Simulation summary

## MgZnGe2O6 (space group C2/c)
MACE-MPA-0 (machine-learned potential) results
V/N: 12 A^3/atom

## Be₃La₂As₄ (space group P-6m2)
PBE results
V/N: 24 A^3/atom

## rutile-type IrO₂
r²SCAN+D3(BJ) results
V/N: 11 A^3/atom
experiment: volume 10.68 Å³/atom (diffraction)

## Mg5Zn3S6SeTe (space group Cm)
SCAN results
V/N: 23 A^3/atom

## Li₂AgP (space group P6₃/mmc)
PET-OMat-S (machine-learned potential) results
V/N: 16 A^3/atom

## Ge2SSe (space group P21/m)
rVV10 results
V/N: 24 A^3/atom

## wulfenite (PbMoO₄) (space group I4₁/a)
PBEsol results
V/N: 15 A^3/atom
experiment: volume 14.88 Å³/atom (diffraction)

## B3 MgO
MACE-MPA-0+D3(BJ) (machine-learned potential) results
V/N: 12 A^3/atom
experiment: MgO (Fm-3m): volume 9.34 Å³/atom (diffraction)